Simulation summary

[PBEsol] Au2Mn (C2/m): DOS within ~0.4 eV of E_F = 0.323 states/eV per atom, spin polarisation near the Fermi level = -4.71 %, maximum zone-centre phonon frequency ω_max of the modelled cell = 217.3 cm⁻¹, maximum atom-resolved spin moment = 3.861 μ_B [observed: Au2Mn (I4/mmm): ordered moment 3.5 μB (for Mn)]
[HSE06] ZrScF6 (Fm-3m, #225) (remark: without LO-TO splitting): highest optical phonon frequency at Γ = 523 cm⁻¹
[HSEsol] TiZr2HfN2 (Pm, #6): DOS within ~0.2 eV of E_F = 0.343 states/eV per atom
[PBEsol] GaBP2 (P-4m2, #115): enthalpy of formation = -0.20 eV atom⁻¹
[r²SCAN] InAg5 (P-62m, #189): lattice parameter along the a axis = 5.080 Å, lattice constant c = 4.820 Å, mass per unit volume = 10.09 g cm⁻³, mean nearest-neighbor separation = 2.928 Å
[PBEsol] Sc2RhPd (P4/mmm): elastic stiffness c13 = 118.9 GPa, elastic stiffness c33 = 176.7 GPa, elastic stiffness c44 = 54.88 GPa, polycrystalline Poisson's ratio ν (Hill average) = 0.358, longitudinal wave velocity of the polycrystalline aggregate = 5.125 km s⁻¹, polycrystalline transverse sound velocity = 2.410 km s⁻¹
[PBEsol] SnInAu6 (Fm-3m, #225): volume = 18.2 Å3/atom
[HSE06] CdCaSrAsSb (Cmc21, #36): enthalpy of formation = -1.03 eV atom⁻¹
[r²SCAN] RuRbKO2Cl4 (I-4m2, #119): maximum zone-centre phonon frequency ω_max of the modelled cell = 910.9 cm⁻¹
[HSE06] WTiSi (P4/nmm, #129): enthalpy of formation = -0.43 eV atom⁻¹
[AM05] LuOH (R-3m, #166): elastic stiffness c13 = 70.20 GPa, elastic stiffness c33 = 187.6 GPa, elastic stiffness c44 = 66.44 GPa, polycrystalline Poisson's ratio ν (Hill average) = 0.284, longitudinal wave velocity of the polycrystalline aggregate = 4.738 km s⁻¹, polycrystalline transverse sound velocity = 2.604 km s⁻¹
[PET-OMat-S (machine-learned potential)] LiMoOsAl (F-43m), +1.2% biaxial strain in the (001) plane (remark: without LO-TO splitting): highest optical phonon frequency at Γ = 460 cm⁻¹
[PET-OMat-S (machine-learned potential)] Al8HgCu3 (Pm-3m, #221): polycrystalline transverse sound velocity = 2.764 km s⁻¹, Θ_D (elastic) = 357.1 K
[MS0] GaCuY2 (Fm-3m, #225): enthalpy of formation = -0.47 eV atom⁻¹
[SCAN+rVV10] Sn2Al2Si2O11 (P-1, #2): enthalpy of formation = -2.55 eV atom⁻¹
[HSE06] Al5InAsSb5 (P3m1, #156), under 6 GPa: computed electronic band gap = 1.50 eV
[PBEsol] L10 manganese aluminum, -0.5% [100] uniaxial strain: min. optical phonon freq. at Γ (imag. as negative) = 296.0 cm⁻¹
[LDA] Y3GaO6 (Cmc21), at 12 GPa: computed minimum vertical band gap = 3.977 eV [observed: Y3GaO6 (Cmc21) at ambient pressure: band gap 5.49 eV (powder, UV-visible absorption)]
[r²SCAN] NiSnSeS2 (C2/m) (remark: doubtful: it includes the strain energy of another functional's geometry): enthalpy of formation = -0.36 eV atom⁻¹
[PET-OMAD-S (machine-learned potential)] Cs2AgRhH6 (P-3m1): arithmetic mean of the Voigt and Reuss shear moduli = 9.80 GPa, Young's modulus E in the Hill approximation = 25.57 GPa, elastic stiffness c11 = 30.17 GPa, elastic stiffness c12 = 12.65 GPa, elastic stiffness c13 = 2.97 GPa, elastic stiffness c33 = 123.8 GPa
[BLYP+D3] Li4SSe (R-3m, #166) (remark: doubtful: it includes the strain energy of another functional's geometry): enthalpy of formation = -1.60 eV atom⁻¹
[SevenNet-0+D3(BJ) (machine-learned potential)] cubic double perovskite strontium aluminum tantalate: volume = 11.9 Å3/atom
[r²SCAN] antiperovskite SnCa3O (Pm-3m, #221), -3% [111] uniaxial strain: volume = 21.9 Å3/atom [observed: unstrained SnCa3O (Pm-3m): volume 22.59 Å³/atom (diffraction)]
[PBEsol] MgCaCs2As2 (P-4m2, #115) (remark: doubtful): orientationally averaged effective hole mass (harmonic average) = 1.635 m_0
[PBEsol] Ag3Au2Zn (P4/mmm): min. optical phonon freq. at Γ (imag. as negative) = 63.54 cm⁻¹
[r²SCAN+D3(BJ)] Sn3Ca2O8 (C2/m, #12), -1% [010] uniaxial strain: mean electronic dielectric constant ε_∞ = 3.435, static refractive index n(0) averaged over directions = 1.853
[r²SCAN] Ga3Y6Mg2Si (I4mm, #107): volume = 24.0 Å3/atom
[HSE06] Al2Ga3As3P2 (Cm, #8): min. optical phonon freq. at Γ (imag. as negative) = 74.76 cm⁻¹
[HSE06] Ag4LiBr5 (I4/m, #87): volume = 24.2 Å3/atom
[LDA] GaCo2Ge (Fm-3m, #225): min. optical phonon freq. at Γ (imag. as negative) = 186.1 cm⁻¹
[SCAN+rVV10] Pb2Pt3Ti3Si (P3m1, #156), in the Ti3Pt3Ge2Si lattice: computed minimum vertical band gap = 1.567 eV
[PBEsol] AgPt4La (F-43m, #216): DOS within ~0.2 eV of E_F = 0.735 states/eV per atom, arithmetic mean of the Voigt and Reuss shear moduli = 72.83 GPa, Young's modulus E in the Hill approximation = 192.6 GPa, elastic stiffness c11 = 258.1 GPa, elastic stiffness c12 = 142.3 GPa, elastic stiffness c44 = 84.90 GPa